First-principles data

| compound | symmetry | case | method | remark | result | measured |
|---|---|---|---|---|---|---|
| Ti3Rh2In3 | P-62m | - | TM | - | volume 17.4 Å³/atom | - |
| CrPt3 | I4/mmm | spins up-up-down-down | DFT-r2SCAN | - | net magnetic moment 0.00 μB/atom | CrPt3 (Pm-3m): net moment 0.63 μB/atom (from the magnetisation, on an annealed alloy) |
| Sc4RuAu2Ga | R-3m | - | DFT-HSE06 | - | bulk modulus 113 GPa | - |
| Cu2ZnSiSe4 | Pmn2_1 | - | DFT-r2SCAN | - | lattice constant a 7.743 Å; lattice constant b 6.771 Å; lattice constant c 6.452 Å; density 5.267 g/cm³; mean distance to the nearest neighbour 2.341 Å; shortest distance from Zn to its first shell of neighbours 2.437 Å | a = 7.83, b = 6.737, c = 6.449 Å (295 K, X-ray powder diffraction, on the paper's own axes), density 5.22 g/cm³ (orthorhombic) |
| CuRhAl12 | R-3 | - | MACE-MPA-0 (machine-learned potential) | without LO-TO splitting | highest zone-center phonon frequency 321 cm-1 | - |
| NaCu2VS4 | P-42m | +1.2% uniaxial strain along [110] | DFT-HSE06 | - | calculated band gap 1.98 eV | - |
| YGe2TaO8 | I-4m2 | +4.5% uniaxial strain along [001] | CHGNet 0.3.0 (machine-learned potential) | - | volume 12.5 Å³/atom | - |
| TiNbGe2Si2 | C2 | - | DFT-r2SCAN | - | calculated band gap 0.00 eV | - |
| Nb3Os | P4/mmm | - | v2-sregTM | - | density of states within about 0.2 eV of the Fermi level 0.491 states/eV per atom; mean Fermi velocity 5.987 10⁵ m/s | - |
| KLi2LaCl6 | R3 | - | DFT-HSE06 | - | volume 26.0 Å³/atom | - |
| cubic CaSiO3 perovskite | Pm-3m | - | RPA@r²SCAN | - | formation energy -3.12 eV/atom | CaSiO3 (wollastonite, P-1): formation enthalpy -390.6 kcal/mol (298 K) |
| SrNi2Ga2 | Fddd | - | OFR2 | doubtful: it includes the strain energy of another functional's geometry | energy relative to the I4/mmm structure -16.09 meV/atom | - |
| RuCoNi2Al6 | P3m1 | - | DFT-r2SCAN | - | formation energy -0.52 eV/atom | - |
| IrSn2 | Fm-3m | +1.6% biaxial strain in the (001) plane, other dimensions held | DFT-PBEsol | - | calculated band gap 0.00 eV | unstrained IrSn2 (Fm-3m): band gap 0 eV (a metal, no gap) |
| ZrMoWO8 | Cm | at 12 GPa | DFT-HSE06 | - | calculated smallest direct gap 4.580 eV | - |
| MnFe3PdPt5 | Pmm2 | - | DFT-PBEsol | not the ground state | longitudinal speed of sound in a polycrystal 4.640 km/s; transverse speed of sound in a polycrystal 2.410 km/s; elastic Debye temperature 333.9 K | - |